Crystal, Symmetry, Case, Functional, Remark, Polycrystalline transverse sound velocity [km/s], Debye temperature derived from elastic moduli [K], expt.
B4N3P, No. 38, -, r2SCAN, -, 8.937, 1503, -
Ga2Li2Se3Te, No. 5, -, r2SCAN, -, 2.045, 232.4, -
RuIrMnTi, No. 131, -, PBEsol, -, 3.072, 426.7, -
NiPtCo4, No. 187, -, PBEsol, -, 3.142, 462.9, -
Al4InP4As, No. 44, -, PBEsol, -, 3.567, 423.4, -
AgSr2O2I, No. 166, -, SOGGA, -, 1.895, 219.6, -
Rh9CrV2, No. 123, -, PBEsol, -, 3.958, 553.0, -
RuFeSrO6, No. 162, -, SevenNet-0 (machine-learned potential), -, 2.038, 285.1, -
AlPtMn, No. 194, -, r2SCAN, -, 2.361, 320.7, -
UPS, No. 129, -, PBEsol, -, 2.718, 343.8, "Debye temperature 267 K (single crystal, calorimetric, low-temperature heat capacity)"
Fe5BGe2, I4/mcm, on the lattice of Fe5BSi2, r2SCAN, -, 3.438, 523.8, -
Sc3Cu4, I4/mmm, -, PBEsol, -, 2.615, 346.2, -
tantalum digermanide, No. 129, -, PBEsol, -, 3.114, 402.1, -
AlAgMg2S4, No. 40, -, PET-MAD-S 1.6 (machine-learned potential), -, 2.630, 314.2, -
CdLi4N2, No. 12, -, PBEsol, doubtful: it relaxed to a cell whose proportions differ from the given one's by over 8%, 3.408, 507.2, -
Nb2CaS6, No. 12, -, r2SCAN, -, 2.533, 290.3, -
chromium titanium aluminum carbide, No. 194, -, PBEsol, -, 5.145, 770.0, -
Hf2TiGeO8, Cmmm, -, SG4, -, 3.838, 571.1, -
SnCdAg2Se2Te2, No. 40, -, PET-OMat-S (machine-learned potential), -, 1.184, 125.4, -
CdAg2SiTe4, No. 40, -, PET-OMat-S (machine-learned potential), -, 1.192, 125.3, -
AlNi2Mg, No. 194, -, LDA, -, 3.354, 470.5, -
Sb4N6S, Pnnm, -, PBEsol, -, 1.867, 224.1, -
Hg2Cd2SeTe3, No. 46, -, Stillinger-Weber (force field), -, 1.614, 168.9, -
CoZnK2H6, No. 164, -, PBEsol, -, 2.598, 367.8, -
Mn4CuC2As, P-6m2, -, PBEsol, -, 3.312, 501.2, -
InAl4P2As3, I-4m2, -, r2SCAN, -, 3.411, 397.8, -
In3ScS6, No. 148, -, PET-MAD-S 1.6 (machine-learned potential), -, 2.556, 305.1, -
SnGe, No. 51, -, r2SCAN, -, 2.458, 264.7, -
HgLi2SiSe3Te, No. 9, -, MACE-MPA-0 (machine-learned potential), -, 1.580, 175.9, -
Fe2AgSbTe4, No. 121, -, PBEsol, not the ground state, 1.264, 138.4, -
Pt6GeSi2, No. 65, -, PET-OMAD-S (machine-learned potential), -, 1.924, 258.3, -
SrSbAsO6, No. 162, -, SevenNet-l3i5 (machine-learned potential), -, 3.071, 423.0, -